DFT results

Within r2SCAN+rVV10, CsReH2Cl8 (P-1) is found to have an atomic volume of 24.3 Å^3/atom.
Within r2SCAN+rVV10, CsCaCuBr4 (P21/m, monoclinic) is found to have an atomic volume of 30.9 Å^3/atom.
Li3SrCuN2 (I41md) was studied in r²SCAN, where its atomic volume equals 13.5 Å^3/atom.
Within r²SCAN, MnRu (Pm-3m, cubic) is found to have an atomic volume of 13.4 Å^3/atom.
Within r²SCAN, Cs2Sb2B2O7 (P-3m1) is found to have an atomic volume of 16.9 Å^3/atom.
Within r²SCAN, Hf3InC2 MAX phase is found to have an atomic volume of 15.9 Å^3/atom.
Within r²SCAN, Ca2Ni2Sn3 (C2/m) is found to have an atomic volume of 21.5 Å^3/atom.
Within r²SCAN, Nd2WO6 (P212121) is found to have an atomic volume of 14.2 Å^3/atom. As measured, Nd2WO6 (C2/c) has a volume of 13.86 Å³/atom (diffraction).
Within r2SCAN+rVV10, CaSn2GeTe4 (P2/m) is found to have an atomic volume of 30.7 Å^3/atom.
KAc2TaO6 (C2/m) was studied in r²SCAN, where its atomic volume equals 17.0 Å^3/atom.
Within r²SCAN, Y2Fe17C2 (C2/m, monoclinic) is found to have an atomic volume of 12.8 Å^3/atom.
ScZnGe (Pnma, orthorhombic) was studied in r²SCAN, where its atomic volume equals 17.3 Å^3/atom.
Within r2SCAN+rVV10, C37H28O4 (I-4, tetragonal) is found to have an atomic volume of 10.2 Å^3/atom.
Within r²SCAN, YCrIn5 (P4/mmm) is found to have an atomic volume of 23.9 Å^3/atom.
Ti5TaCo4 (P4/mmm) was studied in r²SCAN, where its atomic volume equals 14.2 Å^3/atom.
Within r²SCAN, Y4Mg7Ge6 (C2/m, monoclinic) is found to have an atomic volume of 21.7 Å^3/atom.
Ac3Cu2MnO9 (P-3m1) was studied in r2SCAN+U, where its atomic volume equals 12.1 Å^3/atom.
Within r²SCAN, SrPtCu2 (Pmmn, orthorhombic) is found to have an atomic volume of 20.0 Å^3/atom.
Within r²SCAN, Cu2InSnS4 (I-42m, tetragonal) is found to have an atomic volume of 22.1 Å^3/atom.
Within r²SCAN, Cu6MnTaS8 (P-4m2, tetragonal) is found to have an atomic volume of 20.2 Å^3/atom.
Within r²SCAN, VPd5Pt6 (Cmmm) is found to have an atomic volume of 14.8 Å^3/atom.
Within r²SCAN, Sc4GaPSe2 (P2/m, monoclinic) is found to have an atomic volume of 20.2 Å^3/atom.
Ca6AgZn5 (Cmmm, orthorhombic) was studied in r²SCAN, where its atomic volume equals 24.5 Å^3/atom.
TaRu3 (Pm-3m) was studied in r²SCAN, where its atomic volume equals 14.5 Å^3/atom.